Task: estimate the MACE-MPA-0 (machine-learned potential) result for AgO3Se (space group #11) (biaxial ε∥ = +3%, (001) plane).
Answer: lowest zone-center optical phonon frequency (negative if imaginary) -287.2 cm⁻¹

Task: estimate the HSE06 result for wurtzite aluminum nitride (space group #186).
Answer: volume 10.4 Å³/atom
In experiments on it, the volume is 10.43 Å³/atom (diffraction).

Q: What does AM05 give for AgAl3Ti2 (space group #65) (biaxial ε∥ = +0.75%, (010) plane)?
A: The calculated band gap Eg is 0.00 eV.

Task: estimate the LDA result for ordered InP0.5As0.25Sb0.25 (space group #111).
Answer: lowest zone-center optical phonon frequency (negative if imaginary) 47.91 cm⁻¹

Task: estimate the PBEsol result for chalcopyrite silver gallium telluride (+1.2% shear deformation between [100] and [001]).
Answer: total energy per atom referenced to zero strain 0.330 meV per atom and σ_shear 0.295 GPa

Q: What does r2SCAN give for CaFLaS2 (space group #129)?
A: The effective mass of electrons is 0.46 m_e.

Q: What does r2SCAN give for Co7Ga (space group Fm-3m) (remark: without LO-TO splitting)?
A: The highest-frequency Γ mode without LO–TO splitting is 303 cm⁻¹.

Task: estimate the GW (G0W0@HSE06) result for SSe3Sr6Te2 (space group #12).
Answer: calculated band gap Eg 3.19 eV

Q: What does PET-OMat-S (machine-learned potential) give for magnesium cyanamide (space group #194)?
A: The κl,avg (300 K) is 16.55 W/(m·K), the κL perpendicular to c at 300 K is 15.60 W/(m·K), the lattice thermal conductivity parallel to c (300 K) is 18.45 W/(m·K) and the orientation-averaged phonon thermal conductivity at 300 K for isotopically pure material is 16.98 W/(m·K).

Q: What does MACE-MPA-0 (machine-learned potential) give for ordered TiPtNiIn0.5Al0.5 (space group #115) (P = 6 GPa) (remark: without LO-TO splitting)?
A: The highest-frequency Γ mode without LO–TO splitting is 340 cm⁻¹.

Q: What does r2SCAN give for ordered Ba0.8Sr0.2Te (space group #166) (+2.4% uniaxial strain parallel to [0001])?
A: The calculated minimum direct band gap is 2.387 eV.

Q: What does HSE06 give for AuHfPt2 (space group #139)?
A: The incompressibility is 220 GPa.

Q: What does r2SCAN give for HfTi2WN4 (space group Pmm2)?
A: The heat of formation is -1.44 eV atom⁻¹.

Task: estimate the HSE06 result for CoNb5 (space group #123).
Answer: calculated band gap Eg 0.00 eV

Task: estimate the r2SCAN result for CdGaZr4 (space group #97) (+1% uniaxial strain parallel to [110]).
Answer: a 6.982 Å, c-axis length 5.288 Å, volumetric mass density 7.049 g/cm3, mean nearest-neighbour distance 2.851 Å, distance from gallium to the closest atom in its first coordination shell 2.644 Å and maximum distance from Ga to its first-shell neighbors 2.976 Å

Task: estimate the PBEsol result for ordered Mg0.5Hg0.5O (space group #15).
Answer: effective mass of electrons 0.48 m_e

Q: What does PBEsol give for Al2SeSn (space group #122)?
A: The Hill shear modulus is 24.05 GPa, the Young's modulus E in the Hill approximation is 62.28 GPa, the elastic stiffness constant C11 is 70.27 GPa, the elastic stiffness constant C12 is 42.67 GPa and the elastic stiffness constant C13 is 38.92 GPa.

Q: What does r2SCAN+SOC give for NNb3 (space group #167)?
A: The calculated band gap Eg is 0.00 eV.

Task: estimate the r2SCAN result for Ca2MnO3 (space group #71).
Answer: lowest zone-center optical phonon frequency (negative if imaginary) 176.7 cm⁻¹

Task: estimate the HSE06 result for zirconium dialuminide (space group #191) (-4.5% uniaxial strain parallel to [1-100]).
Answer: calculated band gap Eg 0.00 eV
In experiments on unstrained ZrAl2 (P63/mmc), the band gap is 0 eV (a metal, no gap).

Task: estimate the r2SCAN result for AlN3Sc2 (space group #164) (under biaxial strain of +2.4% in the (0001) plane, other dimensions fixed).
Answer: mean nearest-neighbour distance 2.201 Å, distance from aluminum to the closest atom in its first coordination shell 2.149 Å and maximum distance from Al to its first-shell neighbors 2.149 Å

Q: What does PBEsol give for CrS4Sc2 (space group #12)?
A: The calculated band gap Eg is 0.00 eV.

Q: What does rev-vdW-DF2 give for Ca2CuSi (space group #38) (in the Ca2IrSi lattice)?
A: The electronic density of states near the Fermi level (within about 0.2 eV) is 0.757 states/eV per atom and the Fermi velocity averaged over the Fermi surface is 3.447 10⁵ m/s.

Task: estimate the MS-PBEl result for CaGaSiN (space group P4/nmm).
Answer: heat of formation -0.46 eV atom⁻¹

Q: What does HSE06+D3(BJ) give for Ga3In3SSe5 (space group #8)?
A: The heat of formation is -0.63 eV atom⁻¹.

Task: estimate the HSE06 result for Al3CoCuNi (space group #38).
Answer: electronic density of states near the Fermi level (within about 0.2 eV) 0.319 states/eV per atom

Q: What does PBEsol give for Br6HfLi2 (space group #148)?
A: The heat of formation is -1.64 eV atom⁻¹.

Task: estimate the PBEsol result for MgGa2SnN4 (space group Pmm2).
Answer: calculated minimum direct band gap 0.471 eV

Q: What does PBEsol give for KRb3Pd2O4 (space group Cm)?
A: The incompressibility is 59 GPa.

Q: What does LDA give for LuMgNO (space group #123)?
A: The calculated band gap Eg is 0.74 eV.

Q: What does PBEsol give for F6SrZn2 (space group #12) (biaxial ε∥ = -2.4%, (001) plane)?
A: The total energy per atom referenced to zero strain is 4.851 meV per atom and the mean in-plane normal stress in the tension-positive convention is -2.248 GPa.

Task: estimate the HISS result for ordered Ag2GeSTe1.5Se0.5 (space group #1).
Answer: volume 27.0 Å³/atom